## Ba2PdAg3Bi4 in P-4m2, Mg substituting for Ag (4-fold site), 8.33% Mg
DFT-r2SCAN results
lattice constant a: 4.970 Å
lattice constant c: 11.68 Å
mean distance from the doped site to its 4 nearest neighbours: 2.885 Å
change in volume per atom: 0.303 %

## Zr2FeSi2 in C2/m, monoclinic
DFT-r2SCAN results
lattice constant a: 9.867 Å
lattice constant b: 3.902 Å
lattice constant c: 9.465 Å
density: 6.115 g/cm³
mean distance to the nearest neighbour: 2.460 Å
β of the conventional cell: 118.6 °

## BiBr3 in P2_1/c, monoclinic
r2SCAN+D3(BJ) results
lattice constant a: 6.854 Å
lattice constant b: 12.40 Å
lattice constant c: 7.159 Å
density: 5.219 g/cm³
mean distance to the nearest neighbour: 2.875 Å
β of the conventional cell: 110.2 °

## Cd2HgZnTe4 in R3m, rhombohedral, Ga-for-Hg substitution, 1/4 substitution
DFT-r2SCAN results
lattice constant a: 4.565 Å
lattice constant c: 44.63 Å
mean distance from the doped site to its 4 nearest neighbours: 2.718 Å
change in volume per atom: -0.089 %

## Lu4Ru7Ge6 in Im-3m, cubic
DFT-r2SCAN results
lattice constant a: 8.239 Å
expt.: a = 8.256 Å (U4Re7Si6 type)

## Ba2MgAu4Ge3 in C222
DFT-r2SCAN results
lattice constant a: 6.511 Å
lattice constant b: 6.524 Å
lattice constant c: 10.88 Å

## LaFeO3 in Pnma, orthorhombic
DFT-PBEsol results
lattice constant a: 5.377 Å
lattice constant b: 7.610 Å
lattice constant c: 5.439 Å
expt.: a = 5.563, b = 7.842, c = 5.546 Å (50 K, diffraction, on the paper's own axes)

## SiC in Cm, monoclinic
DFT-PBEsol results
lattice constant a: 10.77 Å
lattice constant b: 2.955 Å
lattice constant c: 5.531 Å
density: 3.089 g/cm³
mean distance to the nearest neighbour: 1.783 Å
β of the conventional cell: 101.6 °
expt.: SiC (4H, P63mc): density = 3.21 g/cm³

## Sr2TaNb4O9 in P4/mmm, tetragonal, N-for-O substitution (next to 2 Ta), 1/18 substitution
DFT-r2SCAN results
lattice constant a: 4.145 Å
lattice constant c: 12.06 Å
mean distance from the doped site to its 2 nearest neighbours: 1.989 Å
change in volume per atom: -0.003 %

## IrO2 in P4_2/mnm, tetragonal
DFT-r2SCAN results
lattice constant a: 4.506 Å
lattice constant c: 3.178 Å
expt.: a = 4.505, c = 3.159 Å (rutile)

## ordered Ta0.875Nb0.125 in I4/mmm, tetragonal
DFT-r2SCAN results
lattice constant a: 4.674 Å
lattice constant c: 13.21 Å

## Zn3SSeTe in Imm2, orthorhombic, I-for-Se substitution, 1/5 substitution
DFT-r2SCAN results
lattice constant a: 4.107 Å
lattice constant b: 4.112 Å
lattice constant c: 17.25 Å
mean distance from the doped site to its 4 nearest neighbours: 2.838 Å
change in volume per atom: 3.495 %

## MnAl6 in Cmcm, Si substituting for Al (site 1 of 3), 1 in 36
DFT-r2SCAN results
lattice constant a: 7.449 Å
lattice constant b: 6.423 Å
lattice constant c: 8.687 Å
mean distance from the doped site to its 11 nearest neighbours: 2.692 Å
change in volume per atom: -0.671 %

## Cu3SiTe4 in I-42m
DFT-r2SCAN results
lattice constant a: 5.879 Å
lattice constant c: 11.86 Å

## ordered Sn0.25Si0.25Ge0.5 in Pmm2, orthorhombic
DFT-r2SCAN results
lattice constant a: 4.121 Å
lattice constant b: 8.261 Å
lattice constant c: 11.68 Å

## Co2PtNi2Al5 in P4/mmm, tetragonal
DFT-PBEsol results
lattice constant a: 2.814 Å
lattice constant c: 15.22 Å
density: 7.786 g/cm³
mean distance to the nearest neighbour: 2.482 Å
shortest distance between two atoms: 2.453 Å

## ordered Sn0.2Si0.8 in C2/c, monoclinic, As-for-Si substitution (site 2 of 4), 1/24 substitution
DFT-r2SCAN results
lattice constant a: 5.663 Å
lattice constant b: 28.36 Å
lattice constant c: 3.991 Å
mean distance from the doped site to its 4 nearest neighbours: 2.556 Å
change in volume per atom: 0.122 %

## PtCu3 in Pm-3m, cubic, Y-for-Pt substitution, 1/8 substitution
DFT-r2SCAN results
lattice constant a: 3.718 Å
mean distance from the doped site to its 12 nearest neighbours: 2.716 Å
change in volume per atom: 2.882 %

## Ba3Ta2O7 in I4/mmm, tetragonal, Y-for-Ta substitution, 1/4 substitution
DFT-r2SCAN results
lattice constant a: 4.167 Å
lattice constant c: 21.71 Å
mean distance from the doped site to its 6 nearest neighbours: 2.213 Å
change in volume per atom: 4.390 %

## Ca3Mg7Zn4 in C2/m, monoclinic, Cd-for-Mg substitution (3-fold site), 1/21 substitution
DFT-r2SCAN results
lattice constant a: 16.76 Å
lattice constant b: 4.454 Å
lattice constant c: 10.65 Å
mean distance from the doped site to its 3 nearest neighbours: 2.792 Å
change in volume per atom: -0.422 %

## Na3TeH in Pm-3m
DFT-r2SCAN results
lattice constant a: 4.721 Å
expt.: a = 4.763 Å (cubic antiperovskite, 300 K, synchrotron powder XRD)

## Ge2Si7C in Imm2, orthorhombic, N-for-C substitution, 1/5 substitution
DFT-r2SCAN results
lattice constant a: 3.721 Å
lattice constant b: 3.769 Å
lattice constant c: 26.37 Å
mean distance from the doped site to its 4 nearest neighbours: 2.163 Å
change in volume per atom: 0.006 %

## MgIrCoAl in F-43m, Rh substituting for Co, 1 in 8
DFT-r2SCAN results
lattice constant a: 5.959 Å
mean distance from the doped site to its 8 nearest neighbours: 2.600 Å
change in volume per atom: 0.732 %

## Ca3Zr3Te3S2O16 in P1, triclinic, middle pair
DFT-HSE06 results
lattice constant a: 7.411 Å
lattice constant b: 7.257 Å
lattice constant c: 8.132 Å
shortest distance between the two S atoms: 3.422 Å

## Th2NAsO in P3m1, trigonal, P-for-N substitution, 1/6 substitution
DFT-HSE06 results
lattice constant a: 4.092 Å
lattice constant c: 7.015 Å
mean distance from the doped site to its 4 nearest neighbours: 2.695 Å
change in volume per atom: 3.125 %

## trirutile Ta2VO6, Co-for-vanadium substitution, 1/4 substitution
DFT-r2SCAN results
remark: not the ground state
lattice constant a: 4.767 Å
lattice constant c: 9.108 Å
mean distance from the doped site to its 6 nearest neighbours: 2.107 Å
change in volume per atom: -0.252 %

## ZrPd5As in P4/mmm, tetragonal, Ti-for-Zr substitution, 1/4 substitution
DFT-r2SCAN results
lattice constant a: 4.014 Å
lattice constant c: 7.026 Å
mean distance from the doped site to its 12 nearest neighbours: 2.791 Å
change in volume per atom: -1.117 %

## TiFe2Rh in F-43m, cubic
DFT-PBEsol results
lattice constant a: 5.885 Å
density: 8.554 g/cm³
mean distance to the nearest neighbour: 2.548 Å
shortest distance between two atoms: 2.548 Å

## V3Fe in Pm-3n, cubic, Co-for-Fe substitution, 1/8 substitution
DFT-r2SCAN results
lattice constant a: 4.615 Å
mean distance from the doped site to its 12 nearest neighbours: 2.587 Å
change in volume per atom: 0.018 %

## D019 Fe3Ge in P63/mmc, Li substituting for Ge, 1 in 6
DFT-r2SCAN results
lattice constant a: 5.175 Å
lattice constant c: 4.213 Å
mean distance from the doped site to its 12 nearest neighbours: 2.586 Å
change in volume per atom: -0.215 %

## CdZnSiGeAs4 in I-4, tetragonal, Ga-for-Ge substitution, 1/5 substitution
DFT-r2SCAN results
lattice constant a: 5.769 Å
lattice constant c: 11.18 Å
mean distance from the doped site to its 4 nearest neighbours: 2.438 Å
change in volume per atom: -0.052 %

## TiSn3SSe7 in P3m1, P substituting for Se (site 4 of 7), 1 in 28
r2SCAN+rVV10 results
lattice constant a: 3.737 Å
lattice constant c: 24.66 Å
mean distance from the doped site to its 3 nearest neighbours: 2.608 Å
change in volume per atom: -0.374 %